Calculated properties

CuBS2 (Pna2_1, No. 33) | HSE06 | calculated bandgap energy 3.30 eV [experiment: CuBS2 (I-42d): optical gap 3.61 eV (at an unstated temperature, by diffuse reflectance, on a powder)]
LuO(OH) (R3m) | HSE06 | calculated bandgap energy 6.06 eV
CsMnCrI6 (C2, No. 5) | r2SCAN+U | density ρ 4.47 g/cc | E_hull (compound itself excluded from the hull) 139 meV atom⁻¹
vanadium(II) oxide (Cmcm, No. 63) | r²SCAN | volume per atom 9.7 A^3/atom [experiment: VO (Fm-3m): volume 8.74 Å³/atom (diffraction)]
K3Au5Tl (Imma, No. 74) | PBE | total magnetic moment per atom 0.00 μB/atom
Li3In2 (R-3m) | PBE | density ρ 4.32 g/cc | E_hull (compound itself excluded from the hull) -9 meV atom⁻¹ | atomisation energy per atom 2.20 eV atom⁻¹ | total DOS at the Fermi energy 0.22 per eV per atom
MnO2 (I4/m) | r²SCAN | formation enthalpy -1.99 eV atom⁻¹ [experiment: MnO2 (pyrolusite, P42/mnm): formation enthalpy -520.03 kJ/mol, or -1.7966 eV/atom (298 K)]
ThOsPtSi2 (P4/nmm, No. 129) | r²SCAN | density ρ 12.69 g/cc | atomisation energy per atom 6.85 eV atom⁻¹ | total DOS at the Fermi energy 0.499 per eV per atom
Na5InS4 (Pmn2_1, No. 31) | r²SCAN | total magnetic moment per atom 0.00 μB/atom
YRhIn5 (P4/mmm, No. 123) | PBE | density ρ 7.75 g/cc | E_hull (compound itself excluded from the hull) -16 meV atom⁻¹ | atomisation energy per atom 3.50 eV atom⁻¹ | total DOS at the Fermi energy 0.35 per eV per atom
PmNiO3 (Pnma, No. 62) | r2SCAN+U | density ρ 7.56 g/cc | E_hull (compound itself excluded from the hull) -36 meV atom⁻¹
MgSc2O4 (Fd-3m) | r²SCAN | volume per atom 11.9 A^3/atom
CsW2F7 (P4/mmm, No. 123) | r2SCAN+U+rVV10 | calculated smallest direct gap 3.31 eV
KAuTe2 (P4/mbm, No. 127) | r2SCAN+rVV10 | density ρ 6.24 g/cc | E_hull (compound itself excluded from the hull) -15 meV atom⁻¹ | atomisation energy per atom 3.02 eV atom⁻¹
SmCrSe3 (Pnma, No. 62) | r²SCAN (remark: 4f moments left out) | total magnetic moment per atom 0.00 μB/atom
Pb2Cl3F (Fdd2, No. 43) | HSE06 | volume per atom 27.9 A^3/atom